First-principles data

Formula; Space group; System; experiment; Theory; Remark; Result
L10 CoPt; P4/mmm, No. 123; -; net moment 1.2 μB/atom; vdW-DF-C09; -; magnetic moment per atom 1.1 μB/atom
Mo3Ni2Al4; C222, No. 21; -; -; EAM (force field); without LO-TO splitting; highest-frequency Γ mode without LO–TO splitting 296 1/cm
LaNiGa2; Cmmm, No. 65; +3.6% uniaxial strain along [010]; -; PBEsol; -; DOS within ~0.2 eV of E_F 0.700 states/eV per atom
2H β-gallium selenide; -; -0.75% biaxial strain in the (0001) plane; unstrained GaSe (P63/mmc): band gap 2.0 eV; r2SCAN0; -; theoretical VBM–CBM gap 2.7 eV
rock-salt TiN; Fm-3m; -; C44 170 GPa (cubic), Poisson's ratio 0.22 (ceramic), longitudinal speed of sound 9.4 km/s (Brillouin scattering), transverse speed of sound 5.72 km/s (Brillouin scattering), Debye temperature 636 K (B1, calorimetric, computed per mole of metal atoms, not per mole of all atoms, low-temperature specific heat); PBE; -; "second-order elastic constant C44 165.8 GPa; isotropic Poisson ratio (VRH) 0.224; polycrystalline longitudinal elastic wave velocity v_l 9.917 km/s; S-wave velocity of the polycrystalline material 5.918 km/s; θ_D from the mean sound velocity 917.2 K"
Sr2SbH; P4/mmm, No. 123; -; -; PBEsol; -; lowest q = 0 optical phonon frequency ν_opt (minus sign if imaginary) 44.90 1/cm
AlB2P3; Cmcm; -; -; rev-vdW-DF2; -; theoretical minimum direct band gap 0.776 eV
Ba2ZrSnO6; P4/mmm, No. 123; -; -; PBE; -; conduction-band effective mass 0.30 m_e
RuCoSi4; R-3m; -; -; r2SCAN+rVV10; -; DOS within ~0.2 eV of E_F 0.312 states/eV per atom
zinc-blende InP; F-43m; -1% biaxial strain in the (001) plane; -; GFN1-xTB (tight binding); -; "ΔE vs. the undeformed cell 1.296 meV atom⁻¹; mean in-plane normal stress in the tension-positive convention -0.786 GPa"
TiHfSe4; P-3m1, No. 164; -; -; rev-vdW-DF2; -; "density ρ 6.491 g/cm³; average nearest-neighbor distance 2.619 Å; a-axis lattice constant 3.637 Å; cell length c 12.11 Å; average distance from the Hf site to its 6 nearest neighbors 2.657 Å"
In2GaAlO6; P-6m2, No. 187; -; -; HSE06@PBE; -; theoretical VBM–CBM gap 3.5 eV